Calculated properties

| formula | symmetry | system | method | result | experimental value |
|---|---|---|---|---|---|
| CrAgSe$_2$ | R3m, #160 | +3% equibiaxial strain in (11$\bar{2}$0) | GGA-PBE | lattice parameter along the a axis 3.813 angstrom; c 21.71 angstrom; D$_{calc}$ 5.963 g/cm³; nearest-neighbor distance averaged over all atoms 2.565 angstrom; shortest Cr nearest-neighbour distance 2.537 angstrom; longest Cr bond length in the first coordination shell 2.625 angstrom | unstrained CrAgSe2 (hexagonal delafossite-type, polar R3m): a = 3.682, c = 21.233 Å (300 K, hexagonal setting, powder X-ray diffraction) |
| NiLa$_3$Ge$_6$ | Cmcm, #63 | - | GGA-PBE | lattice parameter along the a axis 4.269 angstrom; cell length b 17.47 angstrom; c 12.24 angstrom | - |
| SnPt$_2$Te$_6$ | P$\bar{3}$m1, #164 | - | PBE+D3(BJ) | lattice parameter along the a axis 4.088 angstrom; c 16.18 angstrom; D$_{calc}$ 9.037 g/cm³; nearest-neighbor distance averaged over all atoms 2.805 angstrom; shortest Sn nearest-neighbour distance 2.995 angstrom; longest Sn bond length in the first coordination shell 2.995 angstrom | - |
| Ta$_2$ScLuO$_8$ | P2, #3 | +1.6% equibiaxial strain in (001) | GGA-PBE | lattice parameter along the a axis 4.998 angstrom; cell length b 5.868 angstrom; c 5.133 angstrom; D$_{calc}$ 7.833 g/cm³; nearest-neighbor distance averaged over all atoms 1.980 angstrom; shortest O nearest-neighbour distance 1.908 angstrom | - |
| Pb2ZrTiO6 | Imm2 | - | GGA-PBE | lattice parameter along the a axis 5.805 angstrom; cell length b 8.104 angstrom; c 5.911 angstrom; D$_{calc}$ 7.758 g/cm³; nearest-neighbor distance averaged over all atoms 2.044 angstrom; shortest Zr nearest-neighbour distance 2.007 angstrom | - |
| Sn$_3$TiS$_4$Se$_4$ | P3m1, #156 | - | PBE+D3(BJ) | lattice parameter along the a axis 3.683 angstrom; c 23.66 angstrom; D$_{calc}$ 5.066 g/cm³; nearest-neighbor distance averaged over all atoms 2.602 angstrom; shortest Se nearest-neighbour distance 2.618 angstrom; longest Se bond length in the first coordination shell 2.690 angstrom | - |
| NbFeCa$_2$O$_6$ | P4/mmm, #123 | - | GGA-PBE | lattice parameter along the a axis 3.917 angstrom; c 7.895 angstrom; D$_{calc}$ 4.454 g/cm³; nearest-neighbor distance averaged over all atoms 2.080 angstrom | - |
| HgCdPBr | Pmm2, #25 | external pressure of 2 GPa | GGA-PBEsol | lattice parameter along the a axis 4.385 angstrom; cell length b 4.442 angstrom; c 5.678 angstrom; D$_{calc}$ 6.364 g/cm³; nearest-neighbor distance averaged over all atoms 2.507 angstrom; shortest Cd nearest-neighbour distance 2.467 angstrom | - |
| HfZr3WC5 | R3m | +3% uniaxial strain along [11-20] | GGA-PBEsol | lattice parameter along the a axis 3.251 angstrom; c 39.45 angstrom; D$_{calc}$ 9.440 g/cm³; nearest-neighbor distance averaged over all atoms 2.265 angstrom; shortest Hf nearest-neighbour distance 2.276 angstrom; longest Hf bond length in the first coordination shell 2.332 angstrom | - |
| TaTiAlO$_6$ | P4$_2$nm, #102 | - | GGA-PBE | lattice parameter along the a axis 4.623 angstrom; c 8.927 angstrom; D$_{calc}$ 6.124 g/cm³; nearest-neighbor distance averaged over all atoms 1.941 angstrom | - |
| NbLiO$_3$ | P2$_1$/c, #14 | - | GGA-PBEsol | lattice parameter along the a axis 6.193 angstrom; cell length b 8.187 angstrom; c 9.416 angstrom; D$_{calc}$ 4.114 g/cm³; nearest-neighbor distance averaged over all atoms 1.903 angstrom; lattice parameter β (conventional cell) 90.12 ° | NbLiO3 (R3c): density 4.6 g/cm³ |
| BiCs$_3$SbBr$_9$ | P3m1, #156 | uniaxial strain ε = -1.2% along [1$\bar{1}$00] | GGA-PBE | lattice parameter along the a axis 8.119 angstrom; c 10.05 angstrom; D$_{calc}$ 4.161 g/cm³; nearest-neighbor distance averaged over all atoms 3.062 angstrom; shortest Bi nearest-neighbour distance 2.777 angstrom; longest Bi bond length in the first coordination shell 2.997 angstrom | - |